Simulation summary

| compound | space group | case | theory | result | measured |
|---|---|---|---|---|---|
| rubidium cobalt gallium fluoride RbCoGaF₆ | P312, trigonal | - | WC | calculated band-gap energy 0.00 eV | - |
| Cd2Be3S3Se2 | Imm2 | - | PET-OMAD-S (machine-learned potential) | volume per atom 19.0 Å^3/atom | - |
| cubic perovskite barium bismuth oxide | - | - | PET-OMat-S (machine-learned potential) | volume per atom 17.4 Å^3/atom | BaBiO3 (C2/m): volume 16.42 Å³/atom (diffraction) |
| LaIrAg intermetallic | Imma, orthorhombic | lattice parameters set to LaIrCu values | HISS+SOC | density of states within about 0.2 eV of the Fermi energy 0.255 states/eV per atom | - |
| calcium indium chloride CaInCl₃ | R3m, rhombohedral | - | TASK | electron effective mass m* 0.83 m0 | - |
| hexagonal close-packed yttrium | - | - | r²SCAN | volume per atom 33.4 Å^3/atom | volume 33.01 Å³/atom (diffraction) |
| MgPb4SSe4 | I4/m | +1% biaxial strain in the (001) plane, other dimensions held | GGA-PBEsol | harmonic mean of the directional hole effective masses 0.182 m0; strain energy 2.194 meV/atom; mean in-plane stress (negative in compression) 1.412 GPa | - |
| COSe | R3m, rhombohedral | lattice parameters set to COS values | rev-vdW-DF2 | Voigt–Reuss–Hill shear modulus 7.17 GPa; Young's modulus (Voigt–Reuss–Hill average) 18.27 GPa; elastic stiffness constant C11 19.48 GPa; elastic stiffness constant C12 7.92 GPa; elastic stiffness constant C13 3.13 GPa | - |